Computed values

[r2SCAN] ZnPtLa2N (space group P4/mmm): lowest optical phonon frequency at Γ (imaginary shown as negative) = 19.14 cm^-1
[r2SCAN] AlInBeSe4 (space group I-4): lowest optical phonon frequency at Γ (imaginary shown as negative) = 82.14 cm^-1, average κL at room temperature = 8.282 W/mK, lattice contribution to the thermal conductivity normal to the c axis at room temperature = 8.136 W/mK, lattice contribution to the c-axis thermal conductivity at room temperature = 8.574 W/mK, directionally averaged lattice thermal conductivity at room temperature without isotope scattering = 8.510 W/mK
[r2SCAN] WHfO5 (space group Amm2): lowest optical phonon frequency at Γ (imaginary shown as negative) = -249.0 cm^-1
[PBEsol] InZnY2 (space group P4/mmm), -1.2% uniaxial strain along [001]: lowest optical phonon frequency at Γ (imaginary shown as negative) = 104.5 cm^-1
[PBEsol] Au3Na2KSbP (space group R3m), -1.6% biaxial strain in the (0001) plane: lowest optical phonon frequency at Γ (imaginary shown as negative) = 42.54 cm^-1
[PBEsol] PbSi3Ge4 (space group R3m), -2.25% biaxial strain in the (0001) plane, other dimensions held: lowest optical phonon frequency at Γ (imaginary shown as negative) = 25.85 cm^-1
[PBEsol] SnAlO3 (space group P-31m): lowest optical phonon frequency at Γ (imaginary shown as negative) = 135.6 cm^-1, mean high-frequency relative permittivity = 4.127, average κL at room temperature = 19.51 W/mK, lattice contribution to the thermal conductivity normal to the c axis at room temperature = 22.44 W/mK, lattice contribution to the c-axis thermal conductivity at room temperature = 13.64 W/mK, directionally averaged lattice thermal conductivity at room temperature without isotope scattering = 19.88 W/mK
[r2SCAN] Pd2Zr (space group I4/mmm), on the lattice of TiPd2: lowest optical phonon frequency at Γ (imaginary shown as negative) = 176.4 cm^-1
[PBEsol] MgCdZn3Te5 (space group R3m): lowest optical phonon frequency at Γ (imaginary shown as negative) = 23.05 cm^-1
[PBEsol] Cr3Ta4 (space group P6/mmm), +2.4% uniaxial strain along [0001]: lowest optical phonon frequency at Γ (imaginary shown as negative) = 107.9 cm^-1
[HSEsol] ZnIrLa (space group P-6m2), +0.8% uniaxial strain along [1-100]: lowest optical phonon frequency at Γ (imaginary shown as negative) = 66.53 cm^-1
[r2SCAN] GaCsH4 (space group F-43m): lowest optical phonon frequency at Γ (imaginary shown as negative) = 73.14 cm^-1, mean high-frequency relative permittivity = 2.489, n_avg (long-wavelength limit, mean over directions) = 1.578, Δn (ne − no) = 0.000
[PBEsol] AlGa3P3Sb (space group R3m), on the lattice of Ga3AlAs3Sb: lowest optical phonon frequency at Γ (imaginary shown as negative) = 48.61 cm^-1
[SevenNet-l3i5 (machine-learned potential)] Ti3TaSi4 (space group Pm): lowest optical phonon frequency at Γ (imaginary shown as negative) = 130.2 cm^-1
[r2SCAN] AlAgNiCo (space group Pmm2): lowest optical phonon frequency at Γ (imaginary shown as negative) = -113.3 cm^-1
[PET-MAD-S 1.6+D3(BJ) (machine-learned potential)] FrKCl2 (space group R-3m): lowest optical phonon frequency at Γ (imaginary shown as negative) = 49.47 cm^-1
[SevenNet-0+D3(BJ) (machine-learned potential)] Cs2LiBiCl6 (space group Fm-3m): lowest optical phonon frequency at Γ (imaginary shown as negative) = 15.07 cm^-1
[r2SCAN] GaAl2N3 (space group Imm2), at 6 GPa: lowest optical phonon frequency at Γ (imaginary shown as negative) = 224.9 cm^-1, average κL at room temperature = 134.1 W/mK, directionally averaged lattice thermal conductivity at room temperature without isotope scattering = 141.8 W/mK
[PBEsol] CrSbF6 (space group R-3), +4.5% shear strain between [1-100] and [0001]: lowest optical phonon frequency at Γ (imaginary shown as negative) = 81.88 cm^-1
[PBEsol] SrTe (strontium telluride) (space group P63/mmc), at 4.5 GPa: lowest optical phonon frequency at Γ (imaginary shown as negative) = 94.38 cm^-1
[MACE-MPA-0 (machine-learned potential)] CaBi2O6 (space group P-31m), +1% biaxial strain in the (0001) plane: lowest optical phonon frequency at Γ (imaginary shown as negative) = 69.25 cm^-1
[PBEsol] Zr2AsP (space group R3m): lowest optical phonon frequency at Γ (imaginary shown as negative) = 172.4 cm^-1
[r2SCAN] LaAlO3 (LAO) (space group Imma): lowest optical phonon frequency at Γ (imaginary shown as negative) = 17.92 cm^-1, mean high-frequency relative permittivity = 4.398, n_avg (long-wavelength limit, mean over directions) = 2.097 [experiment: LaAlO3 (R-3c): refractive index 2 (at 1240 nm, spectroscopic ellipsometry); LaAlO3 (phase not stated): electronic permittivity 4]
[r2SCAN+D4] CsKSe (space group R-3m): lowest optical phonon frequency at Γ (imaginary shown as negative) = 38.85 cm^-1, mean high-frequency relative permittivity = 3.238, n_avg (long-wavelength limit, mean over directions) = 1.800, Δn (ne − no) = -0.018